Simulation summary

r²SCAN predicts that W₅Mo₇ intermetallic (P2/m, #10) (-1% biaxial strain in the (001) plane) (remark: doubtful) has a N(E) within ~0.4 eV of EF of 0.500 states/eV per atom. PBEsol gives Sc5IrIn4 (P4/mmm) (+0.5% biaxial strain in the (001) plane) an optical reflectance for 589 nm light of 54.06 %, a n at 589 nm of 3.149, a k (589 nm) of 3.194, a n at 193 nm of 0.779 and a k (193 nm) of 2.295. TM predicts that germanium carbide (P2₁/m, #11) (at 2.5 GPa) has a N(E) within ~0.2 eV of EF of 0.135 states/eV per atom. MS-PBEl gives Cu2BiMnSe4 (I-42m) (on the lattice of Cu2InMnSe4) a N(E) within ~0.2 eV of EF of 0.309 states/eV per atom, an electron spin polarization in an energy window around EF of 84.88 % and a largest on-site spin moment of 3.942 Bohr magnetons. PBEsol predicts that hexagonal delafossite CuO₂Sc has a mean atomic volume of 12.6 A^3/atom. In experiments on it, the volume is 12.77 Å³/atom (100 K, diffraction). r²SCAN predicts that Mn₅Au intermetallic (Cmmm, #65) has a S-wave velocity of the polycrystalline material of 2.361 km s⁻¹ and a θD^el of 315.1 K. LDA gives NiCuAl intermetallic (Imma, #74) (at 1.5 GPa) a N(E) within ~0.2 eV of EF of 0.481 states/eV per atom. r2SCAN+D3(BJ) gives ordered Hf₀.₂₅Zr₀.₇₅S₀.₂₅Te₁.₇₅ (P3m1, #156) (at 6 GPa) a mean atomic volume of 25.8 A^3/atom. r²SCAN gives hafnium tantalum carbide (HfTa₃C₂) (C2/m, #12) a mean bond length between the Hf site and its 3 nearest neighbours of 2.244 Å. HSE06 predicts that Hf₂CoCu₃Al₂ intermetallic (P3m1, #156) (+0.8% uniaxial strain along [11-20]) has a mean atomic volume of 15.0 A^3/atom. OFR2 gives C15 TaCo2 (Fd-3m) a mean atomic volume of 12.2 A^3/atom. As measured, TaCo2 (Fd-3m) has a volume of 12.59 Å³/atom (diffraction). PBEsol predicts that ordered LaTa₀.₅Nb₀.₅O₄ (C2, #5) (-1.6% biaxial strain in the (100) plane) (remark: doubtful) has a CBM effective mass of 1.34 m_e. HSE12 gives lithium nickel bromide (Li₂NiBr₅) (Cm, #8) a largest on-site spin moment of 1.149 Bohr magnetons. SCAN+rVV10 gives CsCl-type AlIr (+0.75% biaxial strain in the (111) plane) a mean atomic volume of 13.1 A^3/atom. HSE06 gives SrAg2Pt (Cmcm) (on the lattice of SrMg2Pt) a calculated band-gap energy of 0.00 eV. HSE06 predicts that NbAu₂Co intermetallic (P4/mmm, #123) (on the lattice of NbIr2Co) has a calculated band-gap energy of 0.00 eV. BEEF-vdW predicts that Ge₂Hf₃Ni₃Si (P6̄2m, #189) has a mean atomic volume of 15.3 A^3/atom. r²SCAN gives AsAu₃H₃La₃P₂ (R3, #146) a θD^el of 295.0 K. TPSSh predicts that Rb2NaAuH6 (I4/mmm) has a mean atomic volume of 18.1 A^3/atom. PBEsol predicts that potassium palladium cobalt sulfide (K₂Pd₂CoS₄) (Fmmm, #69) (spins alternating (001) planes) has a mean atomic volume of 22.1 A^3/atom. r2SCAN+rVV10 gives Pb2Se3 (R-3m) a N(E) within ~0.2 eV of EF of 0.531 states/eV per atom. r2SCAN+D3(BJ) predicts that ordered W₀.₅Mo₀.₅S₀.₅SeTe₀.₅ (P3m1, #156) (+2% biaxial strain in the (0001) plane) has a mean atomic volume of 21.6 A^3/atom. r2SCAN+SOC gives O₇Si₂Ti₂ (C2/m, #12) (+2.25% uniaxial strain along [010]) a magnetic moment per atom of 0.18 μ_B/atom. r2SCAN-L predicts that palladium nickel boride (PdNi₂B) (Cmcm, #63) (+1% biaxial strain in the (001) plane) has an optical reflectance for 589 nm light of 63.49 %, a n at 589 nm of 2.173, a k (589 nm) of 3.707, a n at 193 nm of 1.445 and a k (193 nm) of 1.787. r²SCAN predicts that barium ruthenium oxide (Ba₂Ru₂O₇) (Fd3̄m, #227) has an E_f of -1.72 eV per atom. LAK gives SbSeO (I4/mmm) a calculated band-gap energy of 0.46 eV. PBEsol predicts that TiNb₄Mo₅ intermetallic (P4/mmm, #123) (remark: doubtful) has a N(E) within ~0.2 eV of EF of 0.816 states/eV per atom. PBE0 predicts that Ga3Al3P4N2 (P3m1) (-1.2% biaxial strain in the (11-20) plane) has a mean atomic volume of 16.6 A^3/atom. r²SCAN gives Sn2Ge5Te7 (R-3m) (-1% uniaxial strain along [0001]) a mean atomic volume of 28.1 A^3/atom. r²SCAN gives ordered GeS₀.₃₇₅Se₀.₅Te₀.₁₂₅ (P4/mmm, #123) a lattice parameter a of 3.961 Å, a lattice constant c of 22.31 Å, a theoretical density of 5.315 g/cc and a ⟨dNN⟩ of 2.709 Å. HSE06+BSE predicts that ilmenite-type magnesium metagermanate (+0.5% uniaxial strain along [0001]) has an index of refraction at 589 nm (excitons included) of 1.922. As measured, unstrained MgGeO3 (phase not stated) has a refractive index of 1.759 (at 589 nm, greatest principal value). WC gives HfNb2Cu (P4/mmm) (remark: doubtful) an avg. Fermi velocity vF of 2.749 10⁵ m/s.